DFT results

We ran DFT (LDA) on rhombohedral Mg2TiGeO6 in R3, No. 146 (uniaxially strained by -0.8% along [0001]) and found that its CBM effective mass is 1.28 mₑ.
We ran DFT-PBE on orthorhombic Ag6AlSb in Pmm2, No. 25 and found that its enthalpy of formation is -0.01 eV atom⁻¹.
When zircon-type ScPO4 in I41/amd is calculated with DFT-PBE, the volume is 10.8 Å^3/atom. In experiments on ScPO4 (I41/amd), the volume is 10.50 Å³/atom (diffraction).
We ran PET-OMAD-S (machine-learned potential) on InGa2AlSb4 in Pmm2 and found that its lowest optical phonon frequency at Γ (imaginary shown as negative) is 39.80 cm⁻¹.
We ran DFT-PBE on ZnCu3S4 in P4mm (on the lattice of CdCu3S4) and found that its DOS near E_F (about ±0.2 eV) is 0.368 states/eV per atom.
When NiAl2 in I4/mmm is calculated with DFT-PBEsol, the a-axis lattice constant is 3.143 Å, the unit cell dimension c is 7.982 Å, the ρ is 4.746 g cm⁻³, the avg. NN distance r_NN is 2.528 Å, the shortest Al–neighbor distance in the first coordination shell is 2.515 Å and the longest Al bond length in the first coordination shell is 2.733 Å.
When a freestanding sheet of MgZnPI is calculated with HSE06@PBE, the calculated minimum direct band gap is 1.980 eV.
We ran optB86b-vdW on rhombohedral ordered Hf0.5Zr0.5O2 in R-3m, No. 166 and found that its calculated E_gap is 3.46 eV.
We ran PBE+D3 on monoclinic La2LuAlO6 in C2/m, No. 12 (uniaxially strained by +0.8% along [001]) and found that its volume is 12.9 Å^3/atom.
We ran DFT (LDA) on trigonal CdSiAs2 in P3m1, No. 156 (external pressure of 3 GPa) and found that its DOS near E_F (about ±0.2 eV) is 0.351 states/eV per atom and its mean Fermi speed is 4.511 10⁵ m/s.
We ran AM05 on cubic MnFePt6 in Fm-3m, No. 225 and found that its calculated E_gap is 0.00 eV.
When half-Heusler TbNiSb is calculated with DFT-PBEsol, the lowest optical phonon frequency at Γ (imaginary shown as negative) is 163.1 cm⁻¹.
We ran PET-MAD-S 1.6 (machine-learned potential) on rhombohedral ordered Mg2Si0.5Ge0.5 in R-3m, No. 166 (+1.6% (0001) biaxial strain) and found that its lowest optical phonon frequency at Γ (imaginary shown as negative) is 109.7 cm⁻¹.
When Ba2HfRuO6 in Fm-3m (+1.5% uniaxial strain along [001]) is calculated with DFT-PBEsol, the calculated E_gap is 0.00 eV.
When hexagonal CaMg4Y in P-6m2, No. 187 is calculated with DFT-PBEsol, the enthalpy of formation is -0.09 eV atom⁻¹.
When orthorhombic Co5Pd in Amm2, No. 38 (+3% (001) biaxial strain) is calculated with DFT-PBEsol, the DOS near E_F (about ±0.4 eV) is 1.041 states/eV per atom, the degree of spin polarisation around E_F is -66.98 %, the highest spin moment of any atom is 1.764 Bohr magnetons and the average in-plane stress (σ_xx + σ_yy)/2 (tensile > 0) is 10.87 GPa.